Within r²SCAN+rVV10, Tl3InCl6 in No. 14 is found to have a magnetization M of 0.00 Bohr magnetons per atom.
TmPt3 in No. 221 was studied in r2SCAN meta-GGA, where its formation enthalpy equals -1.16 eV atom⁻¹. When it is measured, the formation enthalpy is -364.4 kJ/mol (powder, direct synthesis calorimetry).
Ba2Ag3O4Br2 in I4/mmm was studied in r2SCAN meta-GGA, where its cell volume per atom equals 22.6 Å³/atom.
Within r2SCAN meta-GGA, Ba3SnN in No. 123 is found to have a largest local moment of 0.33 μB, a magnetization of 0.05 T, a Fermi-level spin polarization magnitude of 74 % and an energy advantage of parallel spin alignment over the best alternative arrangement of 0.0 meV per magnetic atom.
FeBe2Al2 in No. 139 was studied in GGA-PBE, where its cell volume per atom equals 11.9 Å³/atom.
Tl2Pt3S4 in No. 12 was studied in r²SCAN+rVV10, where its volumetric mass density equals 9.33 g/cm³ and its cohesive energy equals 4.35 eV atom⁻¹.
manganese hexafluorozirconate in No. 148 was studied in r2SCAN meta-GGA, where its magnetization M equals 0.00 Bohr magnetons per atom.
CsBa2NpO6 in P21 was studied in r2SCAN meta-GGA, where its formation enthalpy equals -2.87 eV atom⁻¹.